BeCoFe2Si2 in #139 was studied in r²SCAN, where its V/N equals 9.7 A^3/atom. Within r2SCAN+rVV10, K2PtCl6-type ZrTl2Cl6 is found to have a V/N of 27.1 A^3/atom. Within PBE, Ruddlesden-Popper PbBa2O4 is found to have a V/N of 18.3 A^3/atom. When it is measured, the volume is 17.44 Å³/atom (diffraction). Y3Mn3Ga2Al in P-62m was studied in r²SCAN, where its V/N equals 20.8 A^3/atom. Within r²SCAN, InNaS2 in #166 is found to have a V/N of 21.0 A^3/atom. Experimentally, it has a volume of 20.76 Å³/atom (diffraction). MnSbOF5 in #1 was studied in r2SCAN+U, where its V/N equals 14.1 A^3/atom. OsSi3P3H in #36 was studied in r²SCAN, where its V/N equals 15.1 A^3/atom. Within r2SCAN+U, NiTl2Cl5 in #123 is found to have a V/N of 27.9 A^3/atom. NiLaGe in #62 was studied in r²SCAN, where its V/N equals 19.5 A^3/atom. NaYb2F5 in Pbam was studied in r²SCAN, where its V/N equals 12.9 A^3/atom. KRb5S3 in #62 was studied in r2SCAN+rVV10, where its V/N equals 33.3 A^3/atom. Be2Ni3Mn in #123 was studied in r²SCAN, where its V/N equals 9.7 A^3/atom. Sn2PbIF5 in #8 was studied in optB86b-vdW, where its V/N equals 20.0 A^3/atom. Within r2SCAN+U, V2ZnO6 in #5 is found to have a V/N of 22.0 A^3/atom. wurtzite-derived Mg2PN3 was studied in HSE06, where its V/N equals 10.7 A^3/atom. When it is measured, the volume is 10.87 Å³/atom (diffraction). Within r2SCANh, ordered Mg0.75Zn0.25S in #31 is found to have a V/N of 21.9 A^3/atom.